According to HSE06@PBE, an atomically thin sheet of indium(II) selenide in #160 (2 monolayers) has a conduction band minimum below the vacuum level of 4.3 eV. Experimentally, InSe (layered, R3m) has an electron affinity of 4.45 eV (few layers). At the DFT (LDA) level, an atomically thin sheet of WSeTe in #164 (3 monolayers) (remark: doubtful) shows a conduction band minimum below the vacuum level of 4.4 eV. According to DFT (LDA), an atomically thin sheet of SnGeSe$_2$ in #11 (2 monolayers) has a conduction band minimum below the vacuum level of 4.3 eV. According to PBE+D3(BJ), a (0001)-oriented A-type lutetium sesquioxide surface (11.4 Å thin film) has a conduction band minimum below the vacuum level of 2.8 eV. Experiment gives Lu2O3 (Ia-3) an electron affinity of 2 eV. At the PBE+D3 level, a (11-20)-oriented InAlO$_3$ surface in #161 (10.3 Å thin film) shows a conduction band minimum below the vacuum level of 4.7 eV. At the DFT-PBE level, the (100) surface of HfSnO4 in Cmmm (13.6 Å film) shows a conduction band minimum below the vacuum level of 6.0 eV. At the DFT (LDA) level, the (11-20) surface of w-BN in P63mc (3.8 Å film) shows a conduction band minimum below the vacuum level of 4.4 eV. Experiment gives BN (cubic, F-43m) an electron affinity of -0.3 eV. At the PBEsol+D3(BJ) level, an atomically thin sheet of Bi$_3$SbTe$_6$ in #8 (2 monolayers) (remark: doubtful) shows a conduction band minimum below the vacuum level of 4.3 eV. At the PBE0@PBE level, an atomically thin sheet of diantimony trisulfide shows a conduction band minimum below the vacuum level of 3.8 eV. At the r2SCAN+rVV10 level, a sheet of SnO in Pmn21 (4 layers) shows a conduction band minimum below the vacuum level of 3.3 eV. Measurements on SnO (P4/nmm) find an electron affinity of 3.8 eV (printed film about 4 nm thick, UPS). At the DFT (r2SCAN) level, the (11-20) surface of MgS2 in R-3m (21.9 Å film) shows a conduction band minimum below the vacuum level of 3.9 eV. According to DFT-PBEsol, an atomically thin sheet of PdPt$_2$SeS$_5$ (remark: doubtful) has a conduction band minimum below the vacuum level of 4.9 eV. At the DFT (LDA) level, the (010) surface of Ga3As2Sb in Imm2 (12.6 Å film) shows a conduction band minimum below the vacuum level of 4.2 eV. According to DFT-PBEsol, a (10-10)-oriented wurtzite aluminium nitride surface in #186 (10.8 Å thin film) has a conduction band minimum below the vacuum level of 3.1 eV. In the lab, AlN (P63mc) shows an electron affinity of 1.9 eV. At the DFT-PBE level, a (100)-oriented antiferrodistortive strontium titanium trioxide surface (8.3 Å thin film) shows a conduction band minimum below the vacuum level of 3.7 eV. In experiments on SrTiO3 (perovskite, Pm-3m), the electron affinity is 4.1 eV (single crystal). At the DFT-PBE level, a (010)-oriented Ba$_2$LaNbO$_6$ surface in #12 (9.2 Å thin film) shows a conduction band minimum below the vacuum level of 2.9 eV. According to DFT-PBE, a (11-20)-oriented lanthanum copper oxysulfide surface in #187 (8.0 Å thin film) has a conduction band minimum below the vacuum level of 1.7 eV. At the DFT (r2SCAN) level, a (100)-oriented layered perovskite KLaTiO$_4$ surface (9.5 Å thin film) shows a conduction band minimum below the vacuum level of 1.8 eV. According to LAK, a freestanding sheet of GeBiSbTe4 in R3m (2 layers) (remark: doubtful) has a conduction band minimum below the vacuum level of 5.1 eV. At the DFT-PBEsol level, a (010)-oriented LiSbSe$_2$ surface in #8 (11.2 Å thin film) shows a conduction band minimum below the vacuum level of 4.5 eV. At the PBE+D3(BJ) level, the (11-20) surface of GaP in R-3m (7.8 Å film) shows a conduction band minimum below the vacuum level of 4.2 eV. Measurements on GaP (F-43m) find an electron affinity of 4 eV (300 K). At the HSE06@PBE level, a (001)-oriented theta-aluminum(III) oxide surface (11.0 Å thin film) shows a conduction band minimum below the vacuum level of 3.4 eV. As measured, Al2O3 (phase not stated) has an electron affinity of 1.92 eV. At the rSCAN level, a (110)-oriented KNaH$_2$ surface in #123 (15.4 Å thin film) shows a conduction band minimum below the vacuum level of 0.8 eV. According to PBE+D3, the (110) surface of CdO in F-43m (9.0 Å film) has a conduction band minimum below the vacuum level of 5.0 eV. At the RPBE level, the (11-20) surface of Sn2GeSi in R3m (8.7 Å film, hydrogen-capped) shows a conduction band minimum below the vacuum level of 3.4 eV. According to DFT (r2SCAN), a (0001)-oriented trigonal tellurium surface in #152 (6.0 Å thin film) has a conduction band minimum below the vacuum level of 5.3 eV. Experimentally, Te (P3121) has an electron affinity of 4.6 eV. According to DFT-PBEsol, the (010) surface of Sb4Se3Te3 in C2/m (4.1 Å film) has a conduction band minimum below the vacuum level of 3.6 eV. According to DFT-PBEsol, an atomically thin sheet of WSSe in #160 (2 monolayers) (remark: doubtful) has a conduction band minimum below the vacuum level of 4.8 eV. According to HSE06@PBE, an atomically thin sheet of ReAg$_2$Cl$_6$ in #148 (2 monolayers) has a conduction band minimum below the vacuum level of 4.8 eV. According to DFT-PBE, a (11-20)-oriented Ga$_2$PSb surface in #156 (8.3 Å thin film) has a conduction band minimum below the vacuum level of 3.9 eV. According to HSE06@PBE, a (010)-oriented M'-yttrium orthotantalate surface in #13 (5.5 Å thin film) has a conduction band minimum below the vacuum level of 2.3 eV. According to revPBE, the (100) surface of Mg3ZnO4 in I4/mmm (10.7 Å film) has a conduction band minimum below the vacuum level of 2.2 eV.